Formula, Symmetry, Case, Functional, Remark, Result, lab value
KSnH, P2_1/m, -, r2SCAN, -, ΔE_f -0.3 eV atom⁻¹, -
MnFeCo4Ga2, R3m, +1.2% biaxial strain parallel to (11-20), MACE-MPA-0 (machine-learned potential), -, atomic volume 12 Å3/atom, -
MnCo2Ni, P4/mmm, -, PBEsol, -, atomic volume 10 Å3/atom, -
InBPAs, R3m, -, PET-OMAD-S (machine-learned potential), -, atomic volume 18 Å3/atom, -
MgAuSb, F-43m, +2% biaxial strain parallel to (001), WC, -, N(E) within ~0.2 eV of E_F 0.184 states/eV per atom; mean Fermi velocity ⟨v_F⟩ 7.019 10⁵ m/s, -
ZnTiF6 (zinc hexafluorotitanate), P-31c, -, r2SCAN, -, atomic volume 12 Å3/atom, -
TaRuCoGa, F-43m, -1% biaxial strain in the (111) plane, PBEsol+SOC, -, magnetic moment per atom 0.2 μ_B/atom, -
Sr3Fe2SnO9, P-3m1, -, PBEsol, -, N(E) within ~0.4 eV of E_F 0.251 states/eV per atom; DOS spin polarization near E_F -19.95 %; largest local magnetic moment (spin contribution) 2.881 μB, -
CeAu2Sn2, I4/mmm, -, LDA, doubtful, magnetic moment per atom 0.2 μ_B/atom, -
ordered Hg0.5Zn0.5Se0.125S0.125Te0.75, P1, "(001) in-plane biaxial strain of +3.6%, no out-of-plane cell relaxation", Stillinger-Weber (force field), -, total energy per atom referenced to zero strain 26.96 meV atom⁻¹; half-trace of the in-plane stress tensor (compression negative) 3.872 GPa, -
Rh3ReAs4, Pm, -, PBEsol, -, atomic volume 15 Å3/atom, -
fluorite-type germanium dioxide, -, -, HSE06, -, atomic volume 9 Å3/atom, GeO2 (P42/mnm): volume 9.20 Å³/atom (diffraction)
VAu3, Pm-3m, -, TPSS, -, atomic volume 17 Å3/atom, -
SiO2 (silica), P6_222, -, GW (G0W0@PBE), -, "theoretical direct gap E_g,dir 8.952 eV", "SiO2 (P42/mnm): optical gap 8.75 eV (single crystal, 290 K, optical absorption threshold)"
Zr2VNiGe2, P-4m2, -, PBEsol, -, density ρ 7.525 g/cm^3; average nearest-neighbor distance 2.584 Å; lattice parameter a 3.762 Å; c-axis length 6.821 Å; avg. NN distance at the Ni site (8 neighbors) 2.582 Å, -
YbAu3B2, P6/mmm, -, MACE-MPA-0 (machine-learned potential), doubtful: it relaxed to a cell whose proportions differ from the given one's by over 8%, ΔE_f 0.1 eV atom⁻¹, -